Simulation summary

crystal; symmetry; case; experiment; functional; remark; result
WC-type tantalum nitride; -; -; volume 10.78 Å³/atom (diffraction); optB88-vdW; -; volume 11 Å³ per atom
molybdenum dibromide dioxide; -; two-dimensional crystal, biaxially strained in plane by +0.5%; -; DFT (PBEsol); -; ionisation energy 7.0 eV
NbMo3S4Se4; P3m1; +1.5% biaxial strain in the (0001) plane; -; PBE+D3(BJ); -; "unit-cell parameter a 3.291 angstrom; lattice parameter c 24.57 angstrom; crystallographic density Dx 5.946 g/cm^3; average nearest-neighbor distance 2.481 angstrom; shortest Nb–neighbor distance in the first coordination shell 2.567 angstrom; maximum distance from Nb to its first-shell neighbors 2.571 angstrom"
monoclinic Fe3Mo5Zr4; C2/m, No. 12; uniaxial [010] strain of +1%; -; EAM (force field); -; "E(ε) − E(0) 1.218 meV/atom; uniaxial stress (tension positive) 2.276 GPa"
monoclinic Fe2Mn; C2/m, No. 12; uniaxial [100] strain of -2.25%; -; DFT (PBEsol); doubtful; total magnetic moment per atom 0.0 Bohr magnetons per atom
cubic Ti2PbBaO6; Fm-3m, No. 225; at 12 GPa; -; AM05; -; calculated VBM–CBM gap 1.8 eV
hexagonal AlB3N4; P-6m2, No. 187; at 2 GPa; -; DFT-LDA; -; calculated minimum direct band gap 3.421 eV
NbSeSCl2; -; sheet; -; DFT (PBEsol); -; "average nearest-neighbor distance 2.377 angstrom; height difference Δz between the highest and lowest atoms 4.343 angstrom; unit-cell parameter a 6.183 angstrom; b-axis lattice constant 11.15 angstrom; average Cl-site bond length (2 nearest neighbors) 2.562 angstrom"